Q: What does r²SCAN give for Ba2ZrO3F2 (P4/nmm, No. 129)?
A: The calculated energy band gap is 3.83 eV.

Q: What does r2SCAN+rVV10 give for CaEu2H6 (I4/mmm)?
A: The formation enthalpy is -0.67 eV atom⁻¹.

Task: estimate the r2SCAN+U result for K2MnVCl6 (Fm-3m, No. 225).
Answer: volume 25.0 Å³ per atom

Q: What does r²SCAN give for BaFeON (Cmce, No. 64)?
A: The calculated energy band gap is 1.61 eV.

Q: What does GGA-PBE give for La3Pd4Zn4 (Immm, No. 71)?
A: The magnetization M is 0.00 μ_B/atom.

Task: estimate the r2SCAN linear response result for LiFeS2 (I-42d, No. 122).
Answer: spin-wave bandwidth (linear response) 186 meV, paramagnetic Curie temperature θp from linear-response theory -1374 K, linear-response magnon speed 72.5 km s⁻¹ and T_N^MFA (linear response) 1508 K

Q: What does r2SCAN+U give for Mn3Fe2O8 (C2/m, No. 12)?
A: The magnetization M is 0.08 μ_B/atom.

Task: estimate the r²SCAN result for HfCoCuAl4 (P4/mmm, No. 123) (non-spin-polarized).
Answer: formation enthalpy -0.42 eV atom⁻¹

Task: estimate the r²SCAN result for HfTiMn4Rh6 (C2/m).
Answer: mass density 10.04 g/cm³, formation energy with respect to competing phases -15 meV per atom, cohesive energy Ec 5.43 eV atom⁻¹ and D(EF) 0.20 per eV per atom

Task: estimate the GGA-PBE result for Nb3S5 (P1, No. 1).
Answer: formation enthalpy -1.16 eV atom⁻¹

Task: estimate the HSE result for Na5Cu4O9 (C2/m, No. 12).
Answer: Heyd–Scuseria–Ernzerhof (HSE06) energy gap Eg 2.55 eV

Q: What does r²SCAN give for TiRhP (Pnma, No. 62) (non-spin-polarized)?
A: The mass density is 7.36 g/cm³, the cohesive energy Ec is 5.75 eV atom⁻¹ and the D(EF) is 0.138 per eV per atom.

Task: estimate the r²SCAN result for MnCrVS3 (Cc, No. 9).
Answer: energetic preference for ferromagnetism over the lowest-lying alternative ordering -178 meV per magnetic atom

Task: estimate the r²SCAN result for KCuMnF6 (C2/c, No. 15) (remark: the magnetic order is undecided).
Answer: magnetization M 0.00 μ_B/atom

Task: estimate the GGA-PBEsol result for Ta3W2 (I4/mmm).
Answer: calculated energy band gap 0.00 eV

Task: estimate the r²SCAN result for BaPdIn2 (Cmcm, No. 63).
Answer: mass density 7.19 g/cm³, cohesive energy Ec 3.42 eV atom⁻¹ and D(EF) 0.43 per eV per atom

Task: estimate the r²SCAN result for NaLi2 (P63/mmc).
Answer: volume 27.1 Å³ per atom

Q: What does GGA-PBE give for La3O2S2 (R-3m)?
A: The formation enthalpy is -2.84 eV atom⁻¹.

Q: What does r²SCAN give for T′-phase Nd2CuO4?
A: The volume is 13.7 Å³ per atom.
In experiments on it, the volume is 13.45 Å³/atom (20 K, diffraction).

Task: estimate the r2SCAN+rVV10 result for RbCuMoS4 (I-4, No. 82).
Answer: mass density 3.60 g/cm³, formation energy with respect to competing phases 13 meV per atom and cohesive energy Ec 4.18 eV atom⁻¹

Task: estimate the r²SCAN result for NaBa2CuO4 (P4/mmm, No. 123).
Answer: mass density 5.54 g/cm³, formation energy with respect to competing phases 28 meV per atom and cohesive energy Ec 4.54 eV atom⁻¹

Task: estimate the r2SCAN+U result for LiNi5O5F (P4/mmm, No. 123).
Answer: highest magnetic moment on any atom 1.66 μ_B, magnetic polarization J 0.00 T and energetic preference for ferromagnetism over the lowest-lying alternative ordering -102 meV per magnetic atom

Task: estimate the r²SCAN result for Ba2HfSnO6 (P4/mmm, No. 123).
Answer: formation energy with respect to competing phases 5 meV per atom

Task: estimate the r2SCAN+rVV10 result for HfTi2N3I3 (Pmmn, No. 59).
Answer: mass density 5.88 g/cm³, formation energy with respect to competing phases 13 meV per atom and cohesive energy Ec 5.39 eV atom⁻¹

Q: What does r²SCAN give for ScTaO4 (Cmmm)?
A: The mass density is 6.76 g/cm³ and the cohesive energy Ec is 7.32 eV atom⁻¹.

Q: What does r²SCAN give for Pa2Rh2In (P4/mbm, No. 127)?
A: The magnetization M is 0.00 μ_B/atom.

Task: estimate the r²SCAN result for Cs2HfS3 (C2/m, No. 12).
Answer: magnetization M 0.00 μ_B/atom

Q: What does r²SCAN give for NaBa2As (R-3m, No. 166)?
A: The mass density is 3.12 g/cm³, the cohesive energy Ec is 2.80 eV atom⁻¹ and the D(EF) is 0.24 per eV per atom.

Task: estimate the DFT (HSE06) result for Cr(OH)2 (I4_122, No. 98) (start: HSE06).
Answer: bandgap of the HSE06 calculation used as input to G0W0 3.30 eV

Task: estimate the GGA-PBE result for NiBe5 (F-43m, No. 216).
Answer: magnetization M 0.00 μ_B/atom

Q: What does r²SCAN give for GdPt2Cd5 (Pmmn, No. 59)?
A: The volume is 21.4 Å³ per atom.

Task: estimate the r²SCAN result for SrCaFe2O6 (Pmn2_1, No. 31).
Answer: volume 10.9 Å³ per atom